DFT results

Within WC, CdCuAl4O8 (space group F-43m) is found to have a net magnetic moment of 0.1 μB per atom.
A (110) slab of Pb-Bi compound PbBi (space group No. 123) (15.0 Å thick layer) was studied in r2SCAN+SOC, where its work function equals 4.0 eV.
Within PBEsol, ZrTa3C4 (zirconium tantalum carbide) (space group No. 221) (remark: doubtful) is found to have a density of states within about 0.4 eV of the Fermi level of 0.318 states/eV per atom.
A 2D sheet of ordered GaTe0.5Se0.5 was studied in PBE+D3(BJ) (remark: doubtful: it includes the strain energy of another functional's geometry), where its energy of mixing from GaSe and GaTe as such sheets equals 9.196 meV/atom.
The (101) surface of Bi2O2S (space group I4/mmm) (10.9 Å film) was studied in PBEsol, where its mean distance to the nearest neighbour equals 2.326 Å, its distance between the film's outermost nuclei equals 9.568 Å and its shortest distance between two atoms equals 2.159 Å.
Within PBEsol, a neutral vacant Al site (Va(Al)) in Co-Ag-Al compound CoAgAl2 (space group No. 123) (32-atom host supercell) is found to have a density of states within about 0.4 eV of the Fermi level of 0.418 states/eV per atom, a spin polarisation near the Fermi level of 9.23 %, a net spin moment of the cell of 2.761 μB and a largest spin moment on one atom of 0.390 μB.
Within PBE, Hg6S5I (space group No. 1) (widely separated impurity pair) (remark: doubtful) is found to have an interaction energy of the pair (negative for attraction) of -1.474 eV.
Within PBEsol, a (010) slab of ordered W0.5Mo0.5 (space group No. 65) (11.1 Å thick layer) is found to have a mean distance to the nearest neighbour of 2.663 Å, a distance between the film's outermost nuclei of 8.743 Å and a shortest distance between two atoms of 2.645 Å.
ordered MoTe0.75S1.25 (space group No. 8) was studied in r2SCAN (remark: doubtful: it includes the strain energy of another functional's geometry), where its formation energy equals -0.7 eV per atom.
A neutral N vacancy (site 1 of 8) in SnGe2Si3N8 (space group Pm) (28-atom cell) was studied in SCAN, where its net spin moment of the cell equals 1 μB and its largest spin moment on one atom equals 0.232 μB.
Within r2SCAN, a (11-20) slab of delafossite InCuO2 (10.1 Å thick layer) is found to have a calculated band gap of 0.5 eV.
A (110) slab of zincblende GdO (7.6 Å thick layer) was studied in r2SCAN (remark: not the ground state), where its ionization potential equals 3.1 eV.
Within LAK, a (10-10) slab of B4 MgO (8.6 Å thick layer) (remark: doubtful: it includes the strain energy of another functional's geometry) is found to have a surface energy of 1.5 J/m². Measurements on MgO (Fm-3m) find a mean surface energy of 1 J/m² (298 K, in vacuum).
A (11-20) slab of ordered InAs0.5Sb0.5 (space group No. 156) (8.9 Å thick layer) was studied in HSE06, where its calculated band gap equals 1.6 eV. Measurements on InAs0.5Sb0.5 (alloy, zinc blende, F-43m) find a band gap of 0.11 eV (film, 5 K, magneto-infrared transmission).
Within HSE06, Mg2CdO3 (magnesium cadmium oxide) (space group No. 164) is found to have a calculated widest gap near the Fermi level of 3.375 eV and a calculated gap between filled and empty levels of 3.375 eV.
A (110) slab of gupeiite (Fe3Si) (4.0 Å thick layer) was studied in r2SCAN, where its work function equals 4.6 eV.
Within PBE, the (100) surface of tetragonal WO3 (space group P4/ncc) (7.9 Å film) (remark: doubtful: it includes the strain energy of another functional's geometry) is found to have a surface energy of 0.8 J/m².
A (110) slab of bcc Au (6.9 Å thick layer) was studied in PBE (remark: doubtful: it includes the strain energy of another functional's geometry), where its surface energy equals 0.7 J/m². When Au (fcc, Fm-3m) is measured, the mean surface energy is 1.4 J/m² (solid surface tension).
Within PBE, a (010) slab of Ga2AlAs3 (gallium aluminum arsenide) (space group No. 44) (6.0 Å thick layer) is found to have an ionization potential of 5.2 eV.
A 2D sheet of AsNbS4 (space group No. 8) (2-layer stack) was studied in LDA (remark: doubtful), where its density of states within about 0.2 eV of the Fermi level equals 0.155 states/eV per atom.
Within PBE, ordered Si0.5Ge0.5 (space group No. 45) is found to have a volume of 20 Å³ per atom.
Ge2ScGaTe5 (space group P3m1) was studied in PBE (remark: doubtful: it includes the strain energy of another functional's geometry), where its energy of mixing from Ge2Ga2Te5 and Ge2Sc2Te5 in the P-3m1 structure equals -1.816 meV/atom.
Within PBE, a (010) slab of TiMoGe2 (titanium molybdenum germanide) (space group No. 187) (4.5 Å thick layer) is found to have a mean distance to the nearest neighbour of 2.560 Å, a distance between the film's outermost nuclei of 2.989 Å and a shortest distance between two atoms of 2.305 Å.
The (110) surface of Ti2NbN3 (space group I4/mmm) (8.6 Å film) was studied in PBE, where its work function equals 2.9 eV.